DFT results

Task: estimate the PBE0 result for an oxygen dopant on a fluorine site (site 5 of 5) in Co1 F11 Na1 Zr2 (space group No. 12) (9.09% O doping).
Answer: calculated widest band gap in the vicinity of the Fermi level 2.850 eV, calculated HOMO-LUMO gap 2.433 eV, total magnetization of the cell 4 μ_B and maximum site-projected spin moment 3.337 μ_B

Task: estimate the DFT (PBEsol) result for Co1 Ni1 Pd1 (space group No. 156).
Answer: V/N 12.0 Å³/atom

Task: estimate the DFT-LDA result for C1 Cr2 N1 Nb2(110) (space group No. 99) (thickness t = 8.5 Å) (remark: doubtful).
Answer: vacuum work function 4.43 eV

Task: estimate the DFT (PBEsol) result for CaNi2P2 (space group I4/mmm).
Answer: electronic density of states near the Fermi level (within about 0.4 eV) 0.470 states/eV per atom

Task: estimate the PET-OMat-S (machine-learned potential) result for Ba1 Pb1(100) (space group No. 63) (thickness t = 7.9 Å).
Answer: γ<sub>surf</sub> 0.49 J/m²

Q: What does DFT (PBE) give for a selenium dopant on a sulfur site in Li3 Nb1 S4 (space group No. 215) (1 of 16 replaced)?
A: The calculated widest band gap in the vicinity of the Fermi level is 2.732 eV and the calculated HOMO-LUMO gap is 2.732 eV.

Q: What does DFT (PBEsol) give for Bi1 In5 Sb4(100) (space group No. 44) (thickness t = 4.7 Å)?
A: The γ<sub>surf</sub> is 0.36 J/m².

Q: What does DFT (PBEsol) give for ordered Hf<sub>0.75</sub>Zr<sub>0.25</sub>N (space group No. 221)?
A: The electronic density of states near the Fermi level (within about 0.4 eV) is 0.279 states/eV per atom.

Task: estimate the optB88-vdW result for an oxygen dopant on a nitrogen site in Mn<sub>4</sub>N (tetramanganese nitride) (space group No. 221) (25% O doping) (remark: doubtful).
Answer: electronic density of states near the Fermi level (within about 0.4 eV) 1.004 states/eV per atom, near-E<sub>F</sub> spin polarization 32.62 %, total magnetization of the cell 6.503 μ_B and maximum site-projected spin moment 3.082 μ_B

Task: estimate the DFT (PBE) result for the (110) surface of MoGeSi (space group I4mm) (7.0 Å film).
Answer: ⟨d<sub>NN</sub>⟩ 2.580 Å, geometric slab thickness excluding atomic radii 4.921 Å and shortest interatomic contact 2.524 Å

Task: estimate the r2SCAN+SOC result for the (11-20) surface of NbAlMo (space group P3m1) (9.0 Å film).
Answer: electronic density of states near the Fermi level (within about 0.2 eV) 0.834 states/eV per atom

Task: estimate the PW91 result for WGe<sub>2</sub> (tungsten digermanide) (space group No. 139).
Answer: electronic density of states near the Fermi level (within about 0.2 eV) 0.268 states/eV per atom and average v<sub>F</sub> 4.586 10⁵ m/s

Q: What does DFT (r2SCAN) give for Ga1 In2 Sb3(11-20) (space group No. 156) (thickness t = 6.8 Å)?
A: The IP is 4.77 eV.

Q: What does PBE0@PBE give for an atomically thin sheet of ordered GeS<sub>0.5</sub>Se<sub>0.5</sub> (space group No. 26) (3-layer-thick film)?
A: The calculated smallest valence-to-conduction band gap at the same k-point is 2.280 eV.
As measured, bulk GeS0.5Se0.5 (alloy, Pnma) has a smallest direct gap of 1.38 eV (polarised absorption and photoreflectance).

Task: estimate the PBE+D3(BJ) result for Pt2SSe2Te (space group Pm).
Answer: K<sub>0</sub> 66 GPa

Q: What does WC give for the (110) face of CdO (cadmium oxide) (space group No. 225) (thickness t = 6.7 Å) (remark: doubtful: it includes the strain energy of another functional's geometry)?
A: The γ<sub>surf</sub> is 1.31 J/m².
In the lab, CdO (Fm-3m) shows a mean surface energy of 0.5 J/m² (rough surface enthalpy from heat of dissolution of powder, heat of solution calorimetry).